DFT results

r2SCAN run on Fe5Rh4Pd [P4/mmm] finished: atomic volume = 13.5 Å^3/atom
r²SCAN+rVV10 run on K4Y3PaS8 [R-3m] finished: atomic volume = 25.6 Å^3/atom
r²SCAN+rVV10 run on K2PtRh2Se6 [C2/m] finished: atomic volume = 24.4 Å^3/atom
r2SCAN run on BaAg2BiF8 [Pmn2_1] finished: atomic volume = 16.1 Å^3/atom
r2SCAN run on CsNO3 [Pmmn] finished: atomic volume = 17.6 Å^3/atom [experiment: CsNO3 (P31): volume = 17.70 Å³/atom (diffraction)]
r2SCAN run on MnCr2Se4 [C2/m] finished: atomic volume = 20.5 Å^3/atom
r²SCAN+rVV10 run on Sr2GaSbP [P2_1/m] finished: atomic volume = 29.9 Å^3/atom
r2SCAN run on Zn2SiO4 [I-42m] finished: atomic volume = 12.3 Å^3/atom [experiment: Zn2SiO4 (R-3): volume = 12.46 Å³/atom (diffraction)]
r2SCAN run on Ba5Ca6 [Immm] finished: atomic volume = 54.8 Å^3/atom
r²SCAN+U run on ZnFeO(PO4) [Cc] finished: atomic volume = 11.6 Å^3/atom
r2SCAN run on FeCuSb4 [P2/m] finished: atomic volume = 22.2 Å^3/atom
r2SCAN run on EuYNi2Ge4 [Amm2] finished: atomic volume = 18.1 Å^3/atom
r2SCAN run on Sc2Pd2Ge [C2/c] finished: atomic volume = 17.6 Å^3/atom
r²SCAN+rVV10 run on CsHoGeSe3 [P2_1/m] finished: atomic volume = 31.9 Å^3/atom
r²SCAN+U run on Li2MnFe(BO3)2 [Cc] finished: atomic volume = 9.9 Å^3/atom
r2SCAN run on AgGa5Al2 [P1] finished: atomic volume = 17.7 Å^3/atom